Calculated properties

According to HSE, ThK2Cl4IBr (space group Cm, No. 8) has a mean atomic volume of 38.1 Å^3/atom. According to GGA-PBEsol, NaBrF2 (space group P63/mmc) (at 4 GPa) has a lowest q = 0 optical phonon frequency ν_opt (minus sign if imaginary) of -58.68 1/cm. At the BEEF-vdW level, PdNb3 (space group Pm-3n, No. 223) shows a lowest q = 0 optical phonon frequency ν_opt (minus sign if imaginary) of 81.91 1/cm. According to HSE06@PBE, Na2KSb (space group Fm-3m, No. 225) (-0.8% biaxial strain parallel to (001)) has a calculated energy gap of 1.48 eV. Experimentally, Na2KSb (cubic, Fm-3m) has a band gap of 1.0 eV (p-type photocathode). At the r²SCAN level, InTa3 (space group P4/mmm, No. 123) shows a (ρλ)_c of 25.39 10⁻¹⁶ Ω m². According to rev-vdW-DF2, SnRu3Hf2 (space group P-3m1, No. 164) (remark: doubtful: the gap is so narrow that the bands may be inverted) has a hole effective mass (harmonic mean over directions) of 0.138 mₑ. At the PET-OMAD-S (machine-learned potential) level, PbZnAg2S2Te2 (space group Fmm2, No. 42) (remark: without LO-TO splitting) shows a highest Γ-point phonon frequency of 326 1/cm. According to GGA-PBEsol, ZnMgCdSSe2 (space group Cc, No. 9) (uniaxially strained by +1.5% along [010]) has an ε(0) of 9.1. At the HSE level, Al2Te5 (space group I4/m, No. 87) shows a calculated Eg^dir of 2.061 eV. At the r²SCAN+D3(BJ) level, 1T-tin diselenide (uniaxially strained by +1% along [0001]) shows an a of 3.823 Å, a density ρ of 5.777 g/cc, an average nearest-neighbour interatomic distance of 2.712 Å, a minimum distance from Sn to its nearest neighbors of 2.712 Å, a first-shell Sn bond distance (max.) of 2.712 Å and an average transverse strain of -0.081 %. As measured, unstrained SnSe2 (P-3m1) has a = 3.81, c = 6.14 Å (single crystal). As measured, unstrained SnSe2 (trigonal, P-3m1) has a density of 6.01 g/cm³. According to r²SCAN, PdLiKF6 (space group P312, No. 149) (using the RbLiPdF6 cell parameters) has an average nearest-neighbour interatomic distance of 2.031 Å and a mean K-site bond distance (CN = 6) of 2.758 Å. According to r²SCAN, CrMoV2 (space group Fm-3m, No. 225) has a lowest q = 0 optical phonon frequency ν_opt (minus sign if imaginary) of 242.2 1/cm. According to GGA-PBEsol, AgZnSr (space group P-6m2, No. 187) has a (ρλ)_ab of 11.47 10⁻¹⁶ Ω m². At the HSE level, CdSe (space group R3m) (-1% uniaxial strain along [1-100]) shows an a of 4.320 Å, a unit-cell edge length c of 53.29 Å, a density ρ of 5.496 g/cc, an average nearest-neighbour interatomic distance of 2.654 Å, a minimum distance from Se to its nearest neighbors of 2.653 Å and a first-shell Se bond distance (max.) of 2.663 Å. Experiment gives unstrained CdSe (P63mc) a density of 5.74 g/cm³ (300 K). According to MS1, TiIr3 (space group R-3m) has a N(E) within ~0.4 eV of EF of 0.704 states/eV per atom. At the HSE level, Mg2ScIn (space group P4/mmm) (remark: without LO-TO splitting) shows a highest Γ-point phonon frequency of 261 1/cm. According to PET-MAD-S 1.6 (machine-learned potential), CaIr2As2 (space group I4/mmm) has a mean atomic volume of 18.9 Å^3/atom. At the r²SCAN level, TiGeO4 (space group Cmmm) (remark: doubtful: two programs disagree under PBEsol) shows an ε(0) of 55.5. According to r²SCAN+D3(BJ), defect chalcopyrite zinc gallium selenide has a mean atomic volume of 23.7 Å^3/atom. At the PET-MAD-S 1.6+D3(BJ) (machine-learned potential) level, fluorite-type barium bromide (space group Fm-3m, No. 225) shows a mean atomic volume of 37.6 Å^3/atom. In the lab, BaBr2 (Pnma) shows a volume of 33.90 Å³/atom (diffraction). At the DD-RSH-CAM level, zinc tin nitride (space group R-3m, No. 166) shows a calculated Eg^dir of 2.174 eV. According to GGA-PBEsol, Zn3CdS3Te (space group P3m1, No. 156) (pressurized to 2 GPa) has a mean atomic volume of 22.0 Å^3/atom. At the RS-DDH level, Na3InI3Cl3 (space group P1) shows a calculated energy gap of 3.71 eV. According to GGA-PBEsol, tetraindium tritelluride (space group R-3m, No. 166) (using the Bi4Te3 cell parameters) (remark: without LO-TO splitting) has a highest Γ-point phonon frequency of 102 1/cm.